Simulation summary

Task: estimate the PET-MAD-S 1.6 (machine-learned potential) result for R8 Si (R-3).
Answer: average volume per atom 18.2 Å³/atom
Experimentally, Si (Fd-3m) has a volume of 20.02 Å³/atom (298 K, diffraction).